Calculated properties

## wurtzite magnesium telluride in P63mc
optB88-vdW results
volume: 34.5 Å³/atom
measured: volume 32.42 Å³/atom (diffraction)

## NbWTiVO8 in Cm
HSEsol results
largest spin moment on one atom: 1.443 μB

## CaHgCl3 in R3c
r²SCAN results
density of states within about 0.2 eV of the Fermi level: 0.611 states/eV per atom

## LaScO3 in C2/m
rSCAN results
hole mass (harmonic mean over directions): 1.704 m_e

## PbCdSeTe in R3m
r2SCAN+rVV10+SOC results
volume: 35.0 Å³/atom

## ordered ZnS0.5Se0.5 in P3m1
GGA-PBE results
shear modulus (Hill average): 29.18 GPa
Young's modulus (Hill average): 75.79 GPa
elastic constant C11: 104.3 GPa
elastic constant C12: 47.04 GPa
elastic constant C13: 34.94 GPa

## Lu2YAl3O9 in Cmmm
SevenNet-l3i5 (machine-learned potential) results
energy of formation: -3.16 eV/atom

## Hf2ZrTiO8 in Pmm2, +1.5% uniaxial strain along [100]
GGA-PBE results
lattice constant a: 4.025 Å
lattice constant b: 3.960 Å
lattice constant c: 10.33 Å
density: 6.293 g/cm³
mean distance to the nearest neighbour: 2.031 Å
shortest distance from Hf to its first shell of neighbours: 2.049 Å

## Ta2NbN3 in Cm
GGA-PBE results
shortest distance from Ta to its first shell of neighbours: 2.227 Å
longest distance from Ta to its first shell of neighbours: 2.240 Å

## titanium diselenide (TiSe2) in Pca21, at 2 GPa
DFT-LDA results
remark: doubtful: it includes the strain energy of another functional's geometry
enthalpy relative to the P42/nmc structure: -186.3 meV/atom

## indium (In) in I4/mmm
MACE-MPA-0 (machine-learned potential) results
remark: doubtful
longitudinal speed of sound in a polycrystal: 2.186 km/s
transverse speed of sound in a polycrystal: 0.683 km/s
elastic Debye temperature: 77.04 K
measured: longitudinal speed of sound 2.56 km/s (polycrystal, 293 K), transverse speed of sound 710 m/s (A6 (tetragonal)), Debye temperature 108 K (compiled low-temperature limit)

## 2H-silicon carbide in P63mc, started as wurtzite
WC results
calculated smallest direct gap: 3.881 eV
measured: SiC (cubic, F-43m): smallest direct gap 6.0 eV (300 K)

## LuGaPAs in Pmm2
GGA-PBEsol results
lattice constant a: 4.050 Å
lattice constant b: 4.127 Å
lattice constant c: 6.101 Å
density: 5.710 g/cm³
mean distance to the nearest neighbour: 2.484 Å
shortest distance from Lu to its first shell of neighbours: 2.630 Å

## ordered Sn0.1875Si0.3125Ge0.5 in Cm, Cm order with 29% unlike pairs
PET-OMat-S (machine-learned potential) results
energy of formation: 0.07 eV/atom

## ordered Hf0.2Zr0.8O2 in R-3m
GGA-PBEsol results
volume: 10.8 Å³/atom

## ordered Mg0.5Zn0.5O in P3m1, P3m1 order with 12% unlike pairs
GGA-PBE results
density: 4.119 g/cm³
mean distance to the nearest neighbour: 1.995 Å
lattice constant a: 3.298 Å
lattice constant c: 20.83 Å

## ordered Si0.5Ge0.5 in C2/c, at 1 GPa
MS2 results
calculated smallest direct gap: 1.026 eV

## Ni2PtCuAl2 in P-4m2, at 10 GPa
DFT-LDA results
volume: 13.8 Å³/atom

## CaMnSO2 in P4/mmm
MACE-MPA-0 (machine-learned potential) results
volume: 14.6 Å³/atom

## Na5LiS6 in Amm2
PET-OMat-S+D3(BJ) (machine-learned potential) results
remark: without LO-TO splitting
top optical phonon: 455 cm-1

## ZrSnN2Cl2, 2D form
HSE06@PBE results
ionization energy: 7.80 eV

## Ga2Al5As7 in C2, +1.5% biaxial strain in the (100) plane
PBE0@PBE results
calculated smallest direct gap: 2.660 eV

## Pb2HfTiO6 in Pmm2, -2% biaxial strain in the (001) plane
RPBE results
calculated band gap: 2.39 eV

## Zn6Te5O in P31m
MACE-MPA-0 (machine-learned potential) results
shear modulus (Hill average): 21.08 GPa
Young's modulus (Hill average): 55.50 GPa
elastic constant C11: 79.56 GPa
elastic constant C12: 39.87 GPa
elastic constant C13: 28.34 GPa
elastic constant C33: 100.9 GPa

## Li3Pb in Fm-3m
GGA-PBEsol results
density: 5.234 g/cm³
mean distance to the nearest neighbour: 2.864 Å
lattice constant a: 6.614 Å
mean distance from the Pb site to its 8 nearest neighbours: 2.864 Å
measured: density 5.06 g/cm³ (β-Li3Bi type, X-ray density, X-ray diffraction), a = 6.687 Å (β-Li3Bi type, X-ray diffraction)

## WMo7N8 in P3m1, -4.5% biaxial strain in the (0001) plane
revTPSS results
volume: 9.5 Å³/atom

## 1T-HfSe2 in P-3m1
optB88-vdW results
bulk modulus: 39 GPa

## perovskite potassium nickel trifluoride in Pm-3m, +0.8% biaxial strain in the (001) plane
RPBE results
remark: doubtful; without LO-TO splitting
top optical phonon: 386 cm-1
measured: unstrained KNiF3 (Pm-3m): highest zone-centre phonon 447.5 cm⁻¹ (infrared reflectivity fit)

## NiFe in Fmmm
MEAM (force field) results
energy relative to the Pmmn order: -14.99 meV/atom

## HfZr2SiO8 in C222
GGA-PBEsol results
density: 5.685 g/cm³
mean distance to the nearest neighbour: 1.913 Å
lattice constant a: 5.443 Å
lattice constant b: 10.15 Å
lattice constant c: 5.469 Å
mean distance from the Si site to its 6 nearest neighbours: 1.832 Å

## ZrGeO4 in I-4m2
HSE results
calculated band gap: 4.44 eV

## zinc-blende GaN in F-43m
GW (G0W0@LDA) results
calculated smallest direct gap: 2.562 eV
measured: band gap 3.28 eV